{"compound": "ZnSn4Se5", "space_group": "I4/mmm", "system": "at 2 GPa", "method": "DFT (PBEsol)", "cell volume per atom [Å3/atom]": 24.2}
{"compound": "Ni7Co2Fe2Mn", "space_group": "Amm2", "method": "DFT (PBE)", "remark": "doubtful: it includes the strain energy of another functional's geometry", "formation energy [eV per atom]": -0.08}
{"compound": "SbI3Cl8", "space_group": "P-1", "system": "-0.5% uniaxial strain along [100]", "method": "PBE+D3(BJ)", "remark": "doubtful", "average electronic part of the relative permittivity": 4.569, "static refractive index n(0) averaged over directions": 2.138}
{"compound": "Ba2LuNbO6", "space_group": "P4/mmm", "system": "at 6 GPa", "method": "DFT (PBE)", "remark": "doubtful: the gap is so narrow that the bands may be inverted", "electron band mass [m_0]": 0.46}
{"compound": "Ti2ZnMgO6", "space_group": "R3", "method": "PBE+U", "calculated min. direct gap [eV]": 3.694}
{"compound": "GeSi5N8", "space_group": "I-4", "method": "GFN1-xTB (tight binding)", "remark": "doubtful", "orientationally averaged effective hole mass (harmonic average) [m_0]": 2.351}
{"compound": "Al2GaInP4", "space_group": "P1", "method": "PET-OMat-S (machine-learned potential)", "ΔE relative to the Pm ordered structure (62% unlike pairs) [meV/atom]": 0.729}
{"compound": "BaTaSe2", "space_group": "P-6m2", "method": "DFT-LDA", "density of states within about 0.2 eV of the Fermi energy [states/eV per atom]": 0.499, "Fermi velocity averaged over the Fermi surface [10⁵ m/s]": 4.696}
{"compound": "L12 SnPt3", "space_group": "Pm-3m", "system": "-0.75% biaxial strain in the (110) plane", "method": "DFT (PBEsol)", "lowest q = 0 optical phonon frequency ν_opt (minus sign if imaginary) [cm^-1]": 87.81}
{"compound": "GaInSb2N4", "space_group": "R3m", "method": "DFT (PBE)", "crystal density [g/cc]": 6.209, "average nearest-neighbor distance [angstrom]": 2.128, "lattice parameter a [angstrom]": 3.783, "lattice parameter c [angstrom]": 31.33, "Sb-site bond length averaged over the 4 nearest neighbours [angstrom]": 2.201}
{"compound": "SnCuO2", "space_group": "P4mm", "method": "PBE+D3(BJ)", "remark": "without LO-TO splitting", "highest Γ-point phonon frequency [cm^-1]": 529}
{"compound": "Sc3B5N8", "space_group": "P3m1", "method": "PBE+D3(BJ)", "density of states within about 0.4 eV of the Fermi energy [states/eV per atom]": 0.266}
{"compound": "BiSbSe2Te", "space_group": "R3m", "method": "r2SCAN+D3(BJ)", "calculated min. direct gap [eV]": 0.555, "lab value": "BiSbSe2Te (tetradymite solid solution, R-3m): band gap 0.3 eV (77 K, scanning tunneling spectroscopy)"}
{"compound": "AlInN2", "space_group": "P3m1", "system": "+2% biaxial strain in the (0001) plane, other dimensions held", "method": "PBE+D3(BJ)", "ΔE vs. the undeformed cell [meV/atom]": 11.25, "average in-plane stress (σxx + σyy)/2 (tensile > 0) [GPa]": 6.659}
{"compound": "Sn3GeO8", "space_group": "Cmmm", "method": "DFT (PBEsol)", "calculated energy gap [eV]": 0.89}
{"compound": "β-HgS", "space_group": "F-43m", "method": "PET-MAD-S 1.6 (machine-learned potential)", "cell volume per atom [Å3/atom]": 26.2, "lab value": "volume 25.05 Å³/atom (diffraction)"}
{"compound": "MoWS2Te2", "space_group": "P-6m2", "method": "MACE-MPA-0+D3(BJ) (machine-learned potential)", "cell volume per atom [Å3/atom]": 20.8}
{"compound": "GaInSe2", "space_group": "P3m1", "system": "-3% uniaxial strain along [11-20]", "method": "HSE06@PBE", "calculated energy gap [eV]": 1.19}
{"compound": "thortveitite-type Mg2As2O7", "space_group": "C2/m", "method": "PET-OMat-S+D3(BJ) (machine-learned potential)", "cell volume per atom [Å3/atom]": 12.0, "lab value": "volume 11.77 Å³/atom (diffraction)"}
{"compound": "AlIn2P3", "space_group": "I-4m2", "method": "DFT (PBEsol)", "cell volume per atom [Å3/atom]": 23.6}
{"compound": "MnP-type WP", "method": "DFT (PBE)", "longest center-to-vertex distance in the P coordination polyhedron [angstrom]": 2.803}
{"compound": "MoWS3Se", "space_group": "P3m1", "system": "+2% biaxial strain in the (0001) plane", "method": "GFN1-xTB (tight binding)", "orientationally averaged effective hole mass (harmonic average) [m_0]": 0.647, "ΔE vs. the undeformed cell [meV/atom]": 8.711, "average in-plane stress (σxx + σyy)/2 (tensile > 0) [GPa]": 3.826}
{"compound": "4H-SiC", "system": "started as P63mc", "method": "rev-vdW-DF2", "energy relative to the P3m1 phase [meV/atom]": -826.5}
{"compound": "BiPbGeTaO6", "space_group": "F-43m", "method": "WC", "remark": "doubtful", "density of states within about 0.2 eV of the Fermi energy [states/eV per atom]": 0.064}
{"compound": "InGaAl2O6", "space_group": "Cm", "system": "-3% uniaxial strain along [100]", "method": "DFT (PBE)", "electron band mass [m_0]": 0.27}
{"compound": "BiSb3SeTe5", "space_group": "Cm", "system": "+0.8% biaxial strain in the (010) plane", "method": "PBE+D3(BJ)", "remark": "doubtful: the gap is so narrow that the bands may be crossed or inverted", "calculated energy gap [eV]": 0.09}
{"compound": "AlGaN2", "space_group": "P3m1", "system": "+2% uniaxial strain along [11-20]", "method": "DFT (PBEsol)", "lattice parameter a [angstrom]": 3.147, "lattice parameter c [angstrom]": 5.077, "crystal density [g/cc]": 4.696, "average nearest-neighbor distance [angstrom]": 1.911, "shortest center-to-vertex distance in the Ga coordination polyhedron [angstrom]": 1.936, "longest center-to-vertex distance in the Ga coordination polyhedron [angstrom]": 1.962}
{"compound": "RhRu", "space_group": "C2", "system": "+0.5% biaxial strain in the (010) plane", "method": "DFT (PBE)", "density of states within about 0.2 eV of the Fermi energy [states/eV per atom]": 0.992}
{"compound": "AlNb3C2", "space_group": "P63/mmc", "system": "+2% biaxial strain in the (0001) plane", "method": "optB88-vdW", "density of states within about 0.4 eV of the Fermi energy [states/eV per atom]": 0.362}
{"compound": "Ge3Si5", "space_group": "Cm", "method": "DFT (r2SCAN)", "cell volume per atom [Å3/atom]": 21.9}
{"compound": "Pb2SbNbO6", "space_group": "Amm2", "system": "+2% biaxial strain in the (010) plane", "method": "DFT (PBE)", "cell volume per atom [Å3/atom]": 19.9}
{"compound": "Mo2NbTa", "space_group": "Pmmm", "method": "PET-OMat-S (machine-learned potential)", "cell volume per atom [Å3/atom]": 16.9}